According to r²SCAN+rVV10, β-HfNBr has a mean atomic volume of 18 Å³/atom. Experiment gives HfNBr (Pmmn) a volume of 21.12 Å³/atom (diffraction).

At the DFT (PBEsol) level, ceria (CeO2) shows a mean atomic volume of 13 Å³/atom. Experimentally, it has a volume of 13.20 Å³/atom (diffraction).

According to DFT (PBEsol), SiGe (C2/c) (pressurized to 2 GPa) has a mean atomic volume of 21 Å³/atom.

According to DFT (r2SCAN), Zr10SiAsSb6 (P-31m) (+2% uniaxial strain along [0001]) has a mean atomic volume of 21 Å³/atom.

At the DFT (PBE) level, the Fe-Co-Pd-Ni compound FeCoPdNi (Pmmm) shows a mean atomic volume of 12 Å³/atom.

According to SevenNet-0 (machine-learned potential), Ruddlesden–Popper KLaTiO4 (-1.6% (001) biaxial strain) has a mean atomic volume of 14 Å³/atom. In experiments on unstrained KLaTiO4 (P4/nmm), the volume is 14.20 Å³/atom (298 K, diffraction).

According to optB88-vdW, zinc-blende InSb (F-43m) (-1% uniaxial strain along [001]) has a mean atomic volume of 37 Å³/atom. Experimentally, unstrained InSb (F-43m) has a volume of 33.85 Å³/atom (diffraction).

At the DFT (PBE) level, Al3As2PO12 (C2) (under uniaxial strain of -0.8% in the [001] direction) shows a mean atomic volume of 14 Å³/atom.

At the PET-OMat-S (machine-learned potential) level, barium lanthanum iron oxide (Ba2LaFe3O9) (P-3m1) (under uniaxial strain of +1% in the [11-20] direction) shows a mean atomic volume of 13 Å³/atom.

According to PBE+D3(BJ), WSTe (R3m) (pressurized to 2 GPa) has a mean atomic volume of 20 Å³/atom.

According to EAM (force field), η2-AlCu (+2.4% (001) biaxial strain) has a mean atomic volume of 14 Å³/atom. In experiments on unstrained AlCu (C2/m), the volume is 14.03 Å³/atom (diffraction).

At the SevenNet-0 (machine-learned potential) level, As2TaOsO8 (I-4) shows a mean atomic volume of 12 Å³/atom.